Formula; Space group; Case; Theory; Result; observed
alpha-Sr2V2O7; P-1; -; DD-RSH-CAM with spin-orbit coupling; calculated energy band gap 7.1 eV; band gap 2.97 eV (powder, UV-visible absorption edge)
ordered AlSb₀.₃₇₅As₀.₆₂₅; P4̄2m; -; r²SCAN+rVV10; formation energy from the elements -0.4 eV per atom; -
Ag₃ScIn₂Te₆; I4̄2d; -; r²SCAN+rVV10; cell volume per atom 34 A^3/atom; -
Pd4AuHg3; P4/mmm; (312) surface; r²SCAN; surface energy γ 1.1 J m⁻²; -
Pt5AlSi; P4/mmm; (111) surface; r²SCAN; electron work function 5.1 eV; -
half-Heusler ZrRuTe; -; elements: metals; r²SCAN; minimum site-exchange energy of two unlike atoms 4.55 eV; -
ordered Hf₀.₅Zr₀.₅O₂; P2₁/c; -; r²SCAN; formation energy from the elements -3.8 eV per atom; -
TiSi17N24; Pm; -; r²SCAN; energy relative to the most stable decomposition products 26 meV/atom; -